{"compound": "Ca2TiSnO6", "space_group": "P4mm", "method": "PBEsol", "remark": "without LO-TO splitting", "highest optical phonon frequency at Γ [cm-1]": 798}
{"compound": "tetragonal PbTiO3", "space_group": "P4mm", "method": "PBEsol", "remark": "without LO-TO splitting", "highest optical phonon frequency at Γ [cm-1]": 653, "measured": "highest zone-centre phonon = 794 cm⁻¹ (tetragonal, single crystal, A1(LO3) mode, Raman)"}
{"compound": "HfSnTiN3", "space_group": "No. 156", "method": "MACE-MPA-0 (machine-learned potential)", "remark": "without LO-TO splitting", "highest optical phonon frequency at Γ [cm-1]": 553}
{"compound": "Ba3ZrSn2O9", "space_group": "Cmmm", "method": "rigid-ion Morse (force field)", "remark": "without LO-TO splitting", "highest optical phonon frequency at Γ [cm-1]": 856}
{"compound": "ordered Sn0.5Ge0.5Te", "space_group": "No. 166", "system": "+3.6% biaxial strain in the (0001) plane", "method": "MACE-MPA-0 (machine-learned potential)", "remark": "without LO-TO splitting", "highest optical phonon frequency at Γ [cm-1]": 130}
{"compound": "4H-silicon carbide", "system": "+0.8% biaxial strain in the (0001) plane", "method": "PBE", "remark": "without LO-TO splitting", "highest optical phonon frequency at Γ [cm-1]": 887, "measured": "unstrained SiC (3C (zinc blende), F-43m): highest zone-centre phonon = 797.5 cm⁻¹ (292 K, FTIR reflectance)"}
{"compound": "Hg5S2Se3", "space_group": "I-4m2", "method": "PET-OMat-S (machine-learned potential)", "remark": "without LO-TO splitting", "highest optical phonon frequency at Γ [cm-1]": 222}
{"compound": "alumina (Al2O3)", "space_group": "No. 160", "method": "PBE", "remark": "without LO-TO splitting", "highest optical phonon frequency at Γ [cm-1]": 824, "measured": "Al2O3 (corundum, R-3c): highest zone-centre phonon = 751 cm⁻¹ (ceramic, Raman backscattering)"}
{"compound": "HfSnS2Se2", "space_group": "No. 156", "system": "at 2 GPa", "method": "optB88-vdW", "remark": "without LO-TO splitting", "highest optical phonon frequency at Γ [cm-1]": 323}
{"compound": "MnVNP", "space_group": "No. 9", "method": "MACE-MPA-0 (machine-learned potential)", "remark": "without LO-TO splitting", "highest optical phonon frequency at Γ [cm-1]": 493}
{"compound": "zinc silicon nitride (ZnSiN2)", "space_group": "No. 160", "method": "LDA", "remark": "without LO-TO splitting", "highest optical phonon frequency at Γ [cm-1]": 1019}
{"compound": "chalcopyrite magnesium silicon nitride", "system": "+1% uniaxial strain along [110]", "method": "PET-OMAD-S+D3(BJ) (machine-learned potential)", "remark": "without LO-TO splitting", "highest optical phonon frequency at Γ [cm-1]": 872, "measured": "unstrained MgSiN2 (wurtzite-derived orthorhombic, Pna21): highest zone-centre phonon = 1026 cm⁻¹ (powder, Raman)"}
{"compound": "NiV2", "space_group": "Fm-3m", "method": "PBEsol", "remark": "without LO-TO splitting", "highest optical phonon frequency at Γ [cm-1]": 236}
{"compound": "wurtzite indium phosphide", "method": "SevenNet-l3i5 (machine-learned potential)", "remark": "without LO-TO splitting", "highest optical phonon frequency at Γ [cm-1]": 332, "measured": "InP (zinc blende (B3), F-43m): highest zone-centre phonon = 306.9 cm⁻¹ (confocal micro-Raman)"}
{"compound": "Ge3SSe2", "space_group": "Immm", "method": "PBE", "remark": "without LO-TO splitting", "highest optical phonon frequency at Γ [cm-1]": 177}
{"compound": "nickel monoboride (NiB)", "space_group": "No. 194", "system": "+1% biaxial strain in the (0001) plane", "method": "PET-OMat-S (machine-learned potential)", "remark": "without LO-TO splitting", "highest optical phonon frequency at Γ [cm-1]": 1143}
{"compound": "CuPt-ordered In2PAs", "space_group": "R3m", "system": "+1% uniaxial strain along [0001]", "method": "GFN1-xTB (tight binding)", "remark": "without LO-TO splitting", "highest optical phonon frequency at Γ [cm-1]": 325}
{"compound": "InBSb2", "space_group": "No. 160", "method": "PET-OMat-S (machine-learned potential)", "remark": "without LO-TO splitting", "highest optical phonon frequency at Γ [cm-1]": 492}
{"compound": "SnPtS4", "space_group": "P2/m", "system": "-2.25% biaxial strain in the (001) plane", "method": "MACE-MPA-0+D3(BJ) (machine-learned potential)", "remark": "without LO-TO splitting", "highest optical phonon frequency at Γ [cm-1]": 332}
{"compound": "CuAg", "space_group": "No. 221", "method": "r2SCAN", "remark": "without LO-TO splitting", "highest optical phonon frequency at Γ [cm-1]": 190}
{"compound": "orthorhombic calcium chloride", "space_group": "No. 58", "system": "-1% biaxial strain in the (100) plane", "method": "PBEsol", "remark": "without LO-TO splitting", "highest optical phonon frequency at Γ [cm-1]": 250}
{"compound": "ordered Ga0.5Al0.5P", "space_group": "No. 156", "system": "-3% uniaxial strain along [11-20], other dimensions held", "method": "r2SCAN", "remark": "without LO-TO splitting", "highest optical phonon frequency at Γ [cm-1]": 459}
{"compound": "rutile germanium dioxide", "space_group": "No. 136", "system": "+0.75% biaxial strain in the (110) plane", "method": "PBE", "remark": "without LO-TO splitting", "highest optical phonon frequency at Γ [cm-1]": 773, "measured": "unstrained GeO2 (rutile-type, P42/mnm): highest zone-centre phonon = 873 cm⁻¹ (300 K, micro-Raman spectroscopy)"}
{"compound": "lithium bismuthate (LiBiO3)", "space_group": "No. 148", "method": "LDA", "remark": "without LO-TO splitting", "highest optical phonon frequency at Γ [cm-1]": 544}